Calculated properties

cubic HfC12 (space group Fm-3m, No. 225) by HSE06 → theoretical band gap 0.00 eV
tetragonal RbKH2I4 (space group I422, No. 97), I422 ordering, 33% unlike pairs by HSE06 → formation energy -0.88 eV/atom
WO2 (space group Pbcn) by r²SCAN+rVV10 → reflectance at 589 nm 25.25 %, refractive index at 589 nm 2.442, extinction coefficient at 589 nm 1.104, refractive index at 193 nm 1.789, extinction coefficient at 193 nm 1.161
tetragonal La2ScInN (space group P4/mmm, No. 123) by PET-OMat-S (machine-learned potential) (remark: without LO-TO splitting) → highest zone-center phonon frequency 328 cm-1
NaScPb2O6 (space group R3) by HSE06 → volume 13.2 Å³/atom
monoclinic MgZnSnO4 (space group Cm, No. 8) by MACE-MPA-0+D3(BJ) (machine-learned potential) → shear modulus (Hill average) 49.36 GPa, Young's modulus (Hill average) 132.4 GPa, Poisson's ratio (Hill average) 0.341, longitudinal speed of sound in a polycrystal 6.396 km/s, transverse speed of sound in a polycrystal 3.140 km/s, elastic Debye temperature 447.5 K
orthorhombic CdPb2ZnO4 (space group Imm2, No. 44), pressure: 7.5 GPa by PBEsol → mean electron effective mass 0.51 m_e
trigonal Y2AsSb (space group P3m1, No. 156) by SOGGA → formation energy -1.28 eV/atom
TaCo (space group Pnma) by HSE06 → formation energy 0.03 eV/atom
tetragonal Hf2Ti2MoIr3 (space group I-4m2, No. 119), ε_biax = -0.5% in the (001) plane by r²SCAN (remark: doubtful: the average over energy may be far from the value at the Fermi level itself, and can even change the other way) → density of states within about 0.2 eV of the Fermi level 0.458 states/eV per atom
orthorhombic W2Co3PtNi2 (space group Pmm2, No. 25) by HSE12s → volume 11.9 Å³/atom
tetragonal Ta12FeOs3 (space group I4/mmm, No. 139) by BEEF-vdW → net magnetic moment 0.04 μB/atom
rhombohedral ZnGeP2 (space group R3m, No. 160) by r²SCAN → density of states within about 0.2 eV of the Fermi level 0.082 states/eV per atom
monoclinic C6H6O4 (space group P21, No. 4), pressure: 1 GPa by rVV10 → volume 8.7 Å³/atom; vs experiment: C6H6O4 (P21) at ambient pressure: volume = 9.73 Å³/atom (173 K, diffraction)
Pb2RuTaO6 (space group P4/mmm), +2% biaxial strain in the (110) plane by HSE06 → net magnetic moment 0.10 μB/atom
La2S2HF (space group P-6m2) by DD-r²SCANH → theoretical smallest direct gap 3.652 eV
tetragonal LaMnGe (space group P4/nmm, No. 129) by PBEsol → lattice constant a 4.065 Å, lattice constant c 7.411 Å, density 7.227 g/cm³, mean distance to the nearest neighbour 2.660 Å, shortest distance from Mn to its first shell of neighbours 2.468 Å, longest distance from Mn to its first shell of neighbours 2.468 Å; vs experiment: a = 4.254 Å
hexagonal MgCdZnSe3 (space group P63mc, No. 186) by r²SCAN → formation energy -1.00 eV/atom
orthorhombic SnTl2GeP4 (space group Fmm2, No. 42) by WC (remark: doubtful: it includes the strain energy of another functional's geometry) → formation energy 0.15 eV/atom
rhombohedral BaSn (space group R-3m, No. 166) by PBEsol → formation energy -0.35 eV/atom
trigonal NaLiHfF6 (space group P312, No. 149) by RPA@r²SCAN → formation energy -3.59 eV/atom
monoclinic CoPtNi2Si4 (space group Pm, No. 6) by MACE-MPA-0 (machine-learned potential) → volume 12.8 Å³/atom
monoclinic NbCo4Mo (space group C2/m, No. 12) by r²SCAN → bulk modulus 198 GPa
rhombohedral NiCu4Al2 (space group R-3m, No. 166), ε_[11-20] = +1.6%, uniaxial by PBEsol → theoretical band gap 0.00 eV
tetragonal NbMn4Mo5 (space group P4/mmm, No. 123) by PBEsol+DMFT (remark: doubtful: the result may owe much to the strain of another method's geometry) → largest lasting moment of a d shell in the paramagnet 1.472 μB, largest instantaneous moment of a d shell 2.416 μB, mass enhancement of the quasiparticles 2.517
Bi2Si3O9 (space group P63/m), +2.4% uniaxial strain along [1-100], other dimensions held by r²SCAN → mean distance to the nearest neighbour 1.697 Å, shortest distance from Si to its first shell of neighbours 1.614 Å, longest distance from Si to its first shell of neighbours 1.652 Å
tetragonal Ti2NbMn3 (space group P4/mmm, No. 123) by SCAN → formation energy -0.12 eV/atom
Nb11Mo (space group Immm), on the lattice of V11Mo by r²SCAN → theoretical band gap 0.00 eV
cubic Ta3Pd (space group Pm-3n, No. 223) by HSE06 → volume 17.2 Å³/atom
cubic ZrTa3 (space group Fm-3m, No. 225), at the lattice parameters of TiTa3 by sX-LDA → theoretical band gap 0.00 eV
trigonal ZnSbP (space group P3m1, No. 156) by PBEsol → formation energy 0.08 eV/atom
atokite (Pd3Sn), (001) biaxial strain, ε∥ = -3%, ε⊥ = 0 by PET-OMat-S (machine-learned potential) → energy relative to the unstrained cell 32.70 meV/atom, mean in-plane stress, positive in tension -11.51 GPa